DFT results

PBE0 gives SrTa$_2$O$_6$ (strontium metatantalate) (C2/m, monoclinic) (+1% (100) biaxial strain) a calculated band gap of 6.46 eV. When unstrained SrTa2O6 (phase not stated) is measured, the band gap is 4.4 eV (powder).
r²SCAN predicts that Cd$_3$Mg$_3$S$_2$Se$_4$ (P3m1, trigonal) (-2% [11-20] uniaxial strain) has a hole mass (harmonic mean over directions) of 0.520 m_e, an energy relative to the unstrained cell of 1.697 meV/atom and a uniaxial stress, positive in tension of -0.983 GPa.
HSE predicts that SbVO4 (I41/a) has a calculated smallest direct gap of 2.222 eV and a median energy of the optical transitions of 5.314 eV.
DFT-LDA predicts that ScAlN$_2$ (R-3m, rhombohedral) (remark: doubtful: it includes the strain energy of another functional's geometry) has an energy of formation of -1.87 eV/atom.
evGW@r2SCAN predicts that MgSbTe$_2$Cl (C2/m, monoclinic) has a calculated smallest direct gap of 2.316 eV.
GFN1-xTB (tight binding) gives NbPtS$_4$ (P2/m, monoclinic) (remark: doubtful: it relaxed to a cell whose proportions differ from the given one's by over 8%) a lowest optical phonon at the zone centre (negative if imaginary) of -132.8 cm⁻¹.
MACE-MPA-0 (machine-learned potential) gives Pd2Pt2Al (I4/mmm) (+1% uniaxial strain along [100]) a volume of 15.0 Å³/atom.
optB88-vdW+SOC gives Mg$_4$Co$_2$NiZn (R-3m, rhombohedral) a net moment of 0.14 μB/atom.
HSE gives Ga$_5$Sb$_3$N$_5$As$_3$ (Pm, monoclinic) (remark: doubtful: it includes the strain energy of another functional's geometry) an energy of formation of 0.28 eV/atom.
MS2 predicts that BaSrRhH$_5$ (Imm2, orthorhombic) has a hole mass (harmonic mean over directions) of 1.921 m_e.
r2SCAN+D3(BJ) gives Sb$_3$InTe$_6$ (R-3m, rhombohedral) (R-3m-ordered, unlike-pair fraction 0%) a volume of 32.1 Å³/atom.
GAM gives TiCoCuZn (F-43m, cubic) (remark: doubtful) a lowest optical phonon at the zone centre (negative if imaginary) of 174.5 cm⁻¹.
GGA-PBEsol predicts that Nb$_3$VMoC$_5$ (Cm, monoclinic) has a volume of 10.4 Å³/atom.
AM05 gives SiGe$_7$ (Cm, monoclinic) a volume of 22.7 Å³/atom.
r²SCAN gives SrReF$_6$ (R-3, rhombohedral) (remark: doubtful: it includes the strain energy of another functional's geometry) an energy of formation of -3.06 eV/atom.
GGA-PBEsol predicts that Rh$_5$Pd (P-3m1, trigonal) has a volume of 13.7 Å³/atom.
HSE gives ZnTe (zinc telluride) (P6$_4$22, hexagonal) (-3% (10-10) biaxial strain) a mean electron mass of 0.09 m_e. Experiment gives unstrained ZnTe (cubic, F-43m) an electron mass of 0.122 m_e.
PBE+U gives NaNiTi$_2$F$_{11}$ (C2/m, monoclinic) a lattice constant a of 8.849 Å, a lattice constant b of 6.579 Å, a lattice constant c of 7.427 Å and a β of the conventional cell of 115.5 °.
MS-B86bl predicts that Sc$_4$GeTe$_3$ (Pm-3m, cubic) (+2% (001) biaxial strain) has a density of states within about 0.2 eV of the Fermi level of 0.463 states/eV per atom, an energy relative to the unstrained cell of 7.803 meV/atom and a mean in-plane stress, positive in tension of 2.900 GPa.
r2SCAN+D3(BJ) predicts that Pd$_3$TaTeSe$_7$ (Pm, monoclinic) (+1.2% [001] uniaxial strain) has a lattice constant a of 5.553 Å, a lattice constant b of 3.633 Å, a lattice constant c of 13.04 Å, a density of 7.469 g/cm³, a mean distance to the nearest neighbour of 2.521 Å and a shortest distance from Pd to its first shell of neighbours of 2.486 Å.
r²SCAN gives Eu$_3$SnZnTe$_5$ (R3m, rhombohedral) a volume of 32.4 Å³/atom.
r²SCAN predicts that pyrochlore Lu$_2$V$_2$O$_7$ (Fd-3m, cubic) (under 4 GPa) has a lattice constant a of 9.861 Å, a density of 7.811 g/cm³ and a mean distance to the nearest neighbour of 1.980 Å. In experiments on Lu2V2O7 (Fd-3m) at ambient pressure, a = 9.94 Å (powder XRD).
WC+SOC gives Li2BrI (P4/mmm) a calculated smallest direct gap of 4.125 eV.
GGA-PBEsol predicts that BaAg$_2$HfTeS$_2$Se (P1, triclinic) (remark: doubtful) has a hole mass (harmonic mean over directions) of 0.658 m_e.